ordered BBr1.5I1.5 in Pm, external pressure of 2 GPa; BLYP+D3(BJ); theoretical minimum vertical band gap 2.493 eV
C10H8BrP3O2 in P21/m; B1WC; theoretical minimum vertical band gap 3.385 eV
HfSn3S6Se2 in P3m1, (10-10)-plane biaxial strain: -1.5%; SOGGA; theoretical minimum vertical band gap 0.821 eV
orthorhombic FeSi2, +3% (100) biaxial strain, out-of-plane dimension fixed; HSE06; theoretical minimum vertical band gap 1.627 eV; mh* (harmonic average over directions) 0.262 m0; strain energy per atom 34.13 meV per atom; average in-plane stress (σxx + σyy)/2 (tensile > 0) 14.06 GPa; vs expt.: unstrained FeSi2 (Cmce): hole mass 0.9 m_e (multi-band fit to Udono's measured conductivity); unstrained FeSi2 (β, Cmce): smallest direct gap 0.87 eV (77 K, optical measurements)
Ag4C4N4Te3S in Pm, (001)-plane biaxial strain: +4.5%; r²SCAN; theoretical minimum vertical band gap 1.960 eV
yttrium tantalum oxide YTaO4 in Cmc21; optPBE-vdW; theoretical minimum vertical band gap 3.781 eV; vs expt.: YTaO4 (C2/c): band gap 5.0 eV (transmittance)
SnSi3O6 in R3; LDA; theoretical minimum vertical band gap 1.778 eV
C16H24Cl2N2O4 in P-1; HSE06+D3; theoretical minimum vertical band gap 2.596 eV